First-principles data

formula & symmetry & system & experimental value & method & V/N [A^3/atom] \\
\hline
Zn2As2O7 & C2/m & at 15 GPa & Zn2As2O7 (C2/c) at ambient pressure: volume 12.13 Å³/atom (240 K, diffraction) & DFT (PBEsol) & 10.6 \\
Sc3GaP4 & Pm & - & - & r2SCAN meta-GGA & 22.4 \\
AsBr5Cs2 & I4mm & - & - & r2SCAN+D3(BJ) & 38.8 \\
KP2Pd2 & I4/mmm & - & - & r2SCAN meta-GGA & 21.5 \\
AsAuCa & P-6m2 & - & - & r2SCAN+D3(BJ)-ATM+SOC & 22.2 \\
Ta2O5 (ditantalum pentoxide) & Cmmm & under 9 GPa pressure & Ta2O5 (Pmmm) at ambient pressure: volume 12.73 Å³/atom (diffraction) & optPBE-vdW & 13.7 \\
Cd5S2Se2Te & I-4m2 & - & - & HSE06 hybrid DFT & 28.7 \\
Al5AsN3P & Imm2 & - & - & PET-OMAD-S (machine-learned potential) & 14.1 \\
InSbSn & P3m1 & -1.5% [0001] uniaxial strain & - & HSEsol+SOC & 28.1 \\
Cu2InMg & P4/mmm & - & - & vdW-DF-cx & 16.0 \\
CdIn3Rh2 & Fmmm & - & - & DFT-LDA & 20.1 \\
TiRh3 & Pm-3m & +3% uniaxial strain along [001] & unstrained TiRh3 (Pm-3m): volume 13.96 Å³/atom (diffraction) & DFT (PBEsol) & 13.9 \\
Ni2PdSn & P4/mmm & - & - & HSE06 hybrid DFT & 13.7 \\
BiInNi & P63mc & - & - & AM05 & 21.8 \\
BrI5K2Th & Cm & - & - & HSE06+D3(BJ) & 43.8 \\
K2Na2O4Si & C2/m & - & - & HSE06 hybrid DFT & 13.6 \\
MoNi2 & Cmcm & - & - & OFR2 & 11.9 \\
Zn3SSe2 & P31m & - & - & DFT (PBEsol) & 21.3 \\
Al2As2P3Sb3 & Imm2 & - & - & DFT-LDA & 25.2 \\
Na2O & Fm-3m & - & volume 14.25 Å³/atom (diffraction) & DFT (PBEsol) & 14.1 \\
BaSr3AsSbBr2 & Pm & - & - & PET-MAD-S 1.6 (machine-learned potential) & 36.5 \\
Cl2FY & P63/mmc & - & - & PET-MAD-S 1.6+D3(BJ) (machine-learned potential) & 21.4 \\
Sn2YZn & P4/nmm & - & - & MACE-MPA-0 (machine-learned potential) & 23.5 \\
MoO3 (molybdic anhydride) & P63 & -1.2% (10-10) biaxial strain & unstrained MoO3 (Pnma): volume 12.69 Å³/atom (diffraction) & DFT (PBEsol) & 11.9 \\
CdK2S4Sn & I-4 & under 1 GPa pressure & - & DFT-LDA & 25.4 \\
AlInP2 & P-4m2 & - & - & revTPSS & 23.1 \\
CuHfSc2 & P4/mmm & - & - & r2SCAN meta-GGA & 20.1 \\
S3TeZn4 & R3m & -3% [0001] uniaxial strain & - & HSE06 hybrid DFT & 21.7 \\
LaPtSn & P-6m2 & - & LaPtSn (Pnma): volume 23.63 Å³/atom (diffraction) & rev-vdW-DF2 & 24.6 \\
Ga3InN4 & P-43m & +2% [110] uniaxial strain & - & r2SCAN meta-GGA & 12.5 \\
AsBa4BiHg2Sb2 & Pm & - & - & PET-MAD-S 1.6 (machine-learned potential) & 36.9 \\
AlFe2Si & P4/mmm & - & - & r2SCAN meta-GGA & 10.8 \\